Calculated properties

At the PBEsol level, Heusler Co2MnGa in Fm-3m shows a D(E) averaged from about 0.2 eV below to about 0.2 eV above EF of 0.557 states/eV per atom, a ⟨vF⟩ of 1.899 10⁵ m/s, a spin polarization around the Fermi energy of 75.42 %, a Voigt–Reuss–Hill shear modulus of 95.56 GPa, a polycrystalline Young's modulus (Hill) of 250.4 GPa and an elastic constant C11 of 277.4 GPa.

According to PBEsol, Be3Zn3SSe5 in P3m1 has a volume per atom of 19 Å^3/atom.

At the PW91 level, L12 AuAg3 in No. 221 (remark: without LO-TO splitting) shows a highest Γ-point phonon frequency of 173 cm^-1.

At the r2SCAN level, rhombohedral As1 Ga1 In1 N1 in No. 160 (+2.4% equibiaxial strain in (0001)) shows a D(E) averaged from about 0.2 eV below to about 0.2 eV above EF of 0.191 states/eV per atom, a ΔE vs. the undeformed cell of 8.530 meV/atom and an avg. in-plane stress (+ = tension) of 2.921 GPa.

According to PBE, rhombohedral C1 N1 Nb1 Ti1 in No. 160 (+3.38% [1-100]/[0001] shear strain) has a D(E) averaged from about 0.2 eV below to about 0.2 eV above EF of 0.355 states/eV per atom, a ΔE vs. the undeformed cell of 7.278 meV/atom and a shear stress of 6.555 GPa.

At the PBEsol level, hexagonal diamond silicon in No. 194 (+4.5% equibiaxial strain in (0001)) shows a computed VBM–CBM gap of 0.2 eV. Experimentally, unstrained Si (4-layer polytype, P63/mmc) has a band gap of 1.2 eV (optical transmission).

According to PBE+U, orthorhombic Na2MnSiO4 (sodium manganese silicate) in No. 31 has a largest local spin magnetic moment μ_spin of 4.590 Bohr magnetons.

At the MACE-MPA-0 (machine-learned potential) level, cubic Mg1 Pb3 in No. 221 shows an incompressibility of 40 GPa.

According to RPBE, tetragonal Ge1 Hf2 in No. 140 (+2% biaxial strain in (001), no Poisson relaxation) has a computed VBM–CBM gap of 0.0 eV. Experiment gives unstrained Ge1 Hf2 (I4/mcm) a band gap of 0 eV (metallic, no gap).

At the r2SCAN level, orthorhombic Ag5 Sn2 Zr1 in No. 25 (+2% equibiaxial strain in (100)) shows a computed VBM–CBM gap of 0.0 eV.

At the PBE level, trigonal La3 O6 Y1 in No. 156 (under uniaxial strain of -3% in the [1-100] direction) (remark: doubtful) shows a CBM effective mass of 1.61 m₀.

According to PBE, tetragonal ordered HfSiSe0.5S0.5 in No. 99 (under uniaxial strain of +0.5% in the [001] direction) has a volume per atom of 18 Å^3/atom.

At the PBE level, trigonal V2N (divanadium nitride) in No. 164 (same cell size and shape as Ta2N) shows a D(E) averaged from about 0.2 eV below to about 0.2 eV above EF of 0.697 states/eV per atom and a ⟨vF⟩ of 2.754 10⁵ m/s.

According to PET-OMat-S (machine-learned potential), Rb4PtPdF12 in R-3m (-2.4% biaxial strain in the (0001) plane) has a ΔE vs. the undeformed cell of 1.921 meV/atom and an avg. in-plane stress (+ = tension) of -0.715 GPa.

According to PBE, high-temperature hexagonal cesium copper trichloride in No. 194 (under 2 GPa pressure) has a volume per atom of 25 Å^3/atom. Measurements on CsCuCl3 (P6122) at ambient pressure find a volume of 26.94 Å³/atom (diffraction).

According to WC, orthorhombic Co1 H3 Sn1 in No. 63 has a computed VBM–CBM gap of 0.0 eV.

According to PBE+D3(BJ), hexagonal Mo3 S6 Ta1 Te2 in No. 187 has a volume per atom of 19 Å^3/atom.

At the PBEsol level, hexagonal In1 La2 in No. 194 shows a D(E) averaged from about 0.2 eV below to about 0.2 eV above EF of 1.486 states/eV per atom.

At the HSE06 level, alpha-PbO2-type tin dioxide shows a computed VBM–CBM gap of 3.0 eV. When SnO2 (Pbcn) is measured, the band gap is 3.74 eV (film, optical transmission).

At the PBEsol level, trigonal Ca1 S2 Se1 Zn2 in No. 156 shows a reciprocal of the direction-averaged inverse hole effective mass of 0.460 m₀.

At the PET-OMat-S (machine-learned potential) level, Ru2Cu5Al5 in R3 shows a formation enthalpy of -0.2 eV/atom.

According to PBE, orthorhombic Ge2 Ir1 Ni1 in No. 31 (+1% equibiaxial strain in (001)) has a volume per atom of 15 Å^3/atom.

According to PBEsol, orthorhombic Ge1 Ir1 Ni1 Si1 in No. 26 has a distance from germanium to the furthest atom in its first coordination sphere of 2.763 angstrom.

At the rigid-ion Morse (force field) level, rhombohedral ZnO (zinc oxide) in No. 166 (same cell size and shape as NiO) shows a Voigt–Reuss–Hill shear modulus of 107.1 GPa, a polycrystalline Young's modulus (Hill) of 266.9 GPa, a Poisson's ratio (Voigt–Reuss–Hill average) of 0.246, an isotropic aggregate VP of 6.577 km s⁻¹, a vt (polycrystal) of 3.817 km s⁻¹ and a Debye temperature ΘD from the average sound velocity of 602.0 K. Experiment gives unstrained ZnO (P63mc) a Young's modulus of 123.6 GPa (single crystal, 298 K) and a longitudinal speed of sound of 5.96 km/s (Voigt-Reuss-Hill average of measured elastic constants). Experiment gives unstrained ZnO (wurtzite, P63mc) a shear modulus of 43 GPa (Voigt average from measured single-crystal stiffnesses), a Poisson's ratio of 0.353 (Voigt average from measured single-crystal stiffnesses), a transverse speed of sound of 2.833 km/s (single crystal, 293 K, Hill average from single-crystal constants, ultrasonic pulse) and a Debye temperature of 416 K (calorimetric, low-temperature limit).

At the CHGNet 0.3.0 (machine-learned potential) level, cubic CsGeCl3 (cesium germanium chloride) in No. 221 (same cell size and shape as CsGeBr3) shows an isotropic aggregate VP of 3.418 km s⁻¹, a vt (polycrystal) of 1.828 km s⁻¹ and a Debye temperature ΘD from the average sound velocity of 185.7 K.

According to PBE, Hf5CAs4 in R-3m has a volume per atom of 18 Å^3/atom.

According to r2SCAN, InAl7 in P4/mmm has a volume per atom of 17 Å^3/atom.

According to rev-vdW-DF2, hexagonal ordered W0.5Mo0.5Se2 in No. 187 (+1.2% equibiaxial strain in (0001)) has a reciprocal of the direction-averaged inverse hole effective mass of 0.864 m₀, a ΔE vs. the undeformed cell of 3.952 meV/atom and an avg. in-plane stress (+ = tension) of 2.469 GPa.

According to PBEsol, monoclinic Re1 Se4 Sn1 in No. 10 has a computed VBM–CBM gap of 0.0 eV.

According to WC, tetragonal Ba2 O6 Sn1 Zr1 in No. 123 (under uniaxial strain of +3% in the [001] direction) has a computed smallest direct gap of 2.294 eV. Experimentally, unstrained BaZr0.5Sn0.5O3 (alloy, Pm-3m) has a band gap of 4.2 eV (UV-vis diffuse reflectance at room temperature).

At the LAK level, orthorhombic Mo1 V3 W4 Zr2 in No. 35 ([010] axis strained by +3%, remaining dimensions unchanged) shows a D(E) averaged from about 0.2 eV below to about 0.2 eV above EF of 0.907 states/eV per atom.

According to HSE06@PBE, orthorhombic Al1 In2 P2 Sb1 in No. 44 (+0.75% equibiaxial strain in (100)) has a computed smallest direct gap of 0.828 eV.